Calculated properties

DD-r²SCANH gives LiK2BO3 (space group C2) a computed widest band gap in the vicinity of the Fermi level of 7.998 eV and a computed occupied-unoccupied gap of 7.998 eV.
HSE predicts that a Hf dopant on a Sc site (HfSc) in GaSc3O6 (space group R-3) (1 in 12) has a computed widest band gap in the vicinity of the Fermi level of 6.188 eV and a computed occupied-unoccupied gap of 0.000 eV.
HSE predicts that a Mg dopant on a Ge site (MgGe) in orthorhombic copper germanate (space group Pmma) (1 in 6) (remark: not the ground state; doubtful) has a computed widest band gap in the vicinity of the Fermi level of 1.084 eV. Experiment gives undoped CuGeO3 (orthorhombic chain germanate, Pmma) a band gap of 3.5 eV (optical absorption).
DFT-LDA gives a neutral native W interstitial (W(i)) in calcium tungstate (space group C2/c) (24-atom cell) a computed widest band gap in the vicinity of the Fermi level of 1.518 eV and a computed occupied-unoccupied gap of 1.112 eV.
HSE predicts that an Al dopant on a Si site (AlSi) (site 4 of 4) in HfSi2C3 (space group P3m1) (6.25% Al) (remark: doubtful) has a computed widest band gap in the vicinity of the Fermi level of 1.539 eV, a net spin magnetic moment per cell of 0.000 μ_B and a largest single-site spin moment (m_max) of 0.000 μ_B.
RS-DDH gives a Ge dopant on a Zn site (GeZn) in trirutile zinc tantalate (1 in 4) a computed widest band gap in the vicinity of the Fermi level of 2.587 eV and a computed occupied-unoccupied gap of 2.587 eV. Experiment gives undoped ZnTa2O6 (Pbcn) a band gap of 4.36 eV.
r²SCAN+rVV10 gives a Zn dopant on a Ga site (ZnGa) in ordered Sc0.5Ga0.25Al0.25N (space group Pm) (1 in 4) a computed widest band gap in the vicinity of the Fermi level of 2.129 eV and a computed occupied-unoccupied gap of 0.712 eV.
DFT-LDA gives a Re dopant on a Si site (ReSi) in cubic perovskite strontium metasilicate (1 in 8) (remark: doubtful) a computed widest band gap in the vicinity of the Fermi level of 1.461 eV.
HSE gives a Ge dopant on an As site (GeAs) (site 4 of 6) in ordered Ga0.375Al0.625As0.75Sb0.25 (space group R3m) (5.56% Ge) a computed widest band gap in the vicinity of the Fermi level of 0.868 eV and a computed occupied-unoccupied gap of 0.000 eV.
HSE predicts that WCuBa2O6 (space group I4/mmm) (remark: doubtful) has a computed widest band gap in the vicinity of the Fermi level of 2.981 eV.
r²SCAN predicts that ordered InP0.8Sb0.2 (space group I-4m2) has a computed widest band gap in the vicinity of the Fermi level of 0.425 eV and a computed occupied-unoccupied gap of 0.425 eV.
HSE predicts that a Sr dopant on a Ca site (SrCa) (site 3 of 3) in calcium metagermanate wollastonite (1 in 6) has a computed widest band gap in the vicinity of the Fermi level of 5.404 eV and a computed occupied-unoccupied gap of 5.404 eV.
DD-r²SCANH gives PtSi3As2 (space group P1) a computed widest band gap in the vicinity of the Fermi level of 0.711 eV and a computed occupied-unoccupied gap of 0.711 eV.
GAM predicts that a Nb dopant on a Sn site (NbSn) in wurtzstannite CZTS (1 in 4) has a computed widest band gap in the vicinity of the Fermi level of 0.599 eV and a computed occupied-unoccupied gap of 0.149 eV.
HISS gives HCuTlSeO5 (space group P21/m) (remark: not the ground state; doubtful) a computed widest band gap in the vicinity of the Fermi level of 4.422 eV.
DD-r²SCANH gives H substituting for O (5-fold site) in Ba3V2O8 (space group R-3m) (1 in 16) a computed widest band gap in the vicinity of the Fermi level of 4.286 eV, a computed occupied-unoccupied gap of 4.286 eV, a net spin magnetic moment per cell of 1 μ_B and a largest single-site spin moment (m_max) of 0.732 μ_B. When undoped Ba3V2O8 (R-3m) is measured, the band gap is 3.57 eV (powder, UV-vis diffuse reflectance).
GGA-PBEsol predicts that a neutral native Li interstitial (Li(i)) in ordered Rb0.5Li0.5Br (space group Immm) (40-atom cell) has a computed widest band gap in the vicinity of the Fermi level of 4.149 eV and a computed occupied-unoccupied gap of 0.000 eV.
GGA-PBEsol predicts that a neutral Xe interstitial defect (Xe(i)) in strontium phosphide (space group P-3m1) (30-atom cell) has a computed widest band gap in the vicinity of the Fermi level of 0.459 eV and a computed occupied-unoccupied gap of 0.459 eV.
r²SCAN gives Be substituting for Mg in MgP2 (space group P43212) (1 in 16) a computed widest band gap in the vicinity of the Fermi level of 1.565 eV and a computed occupied-unoccupied gap of 1.565 eV.
r²SCAN gives PtNa2Te2 (space group Cmc21) a computed widest band gap in the vicinity of the Fermi level of 0.959 eV and a computed occupied-unoccupied gap of 0.959 eV.
HSE predicts that HgCuF5 (space group P-1) (remark: doubtful) has a computed widest band gap in the vicinity of the Fermi level of 2.305 eV.
rVV10 gives the neutral Se vacancy (VSe) (site 2 of 4) in ordered Ga0.75Al0.25Se (space group P63mc) (48-atom cell) a computed widest band gap in the vicinity of the Fermi level of 0.443 eV and a computed occupied-unoccupied gap of 0.443 eV.
r²SCAN+D3(BJ)-ATM gives F substituting for O in CaBiO2I (space group Cmcm) (1 in 12) a computed widest band gap in the vicinity of the Fermi level of 2.869 eV and a computed occupied-unoccupied gap of 0.000 eV.
HSE06+D3(BJ) gives a neutral Cl vacancy in ZrBr2Cl (space group Amm2) (32-atom cell) a computed widest band gap in the vicinity of the Fermi level of 0.229 eV and a computed occupied-unoccupied gap of 0.000 eV.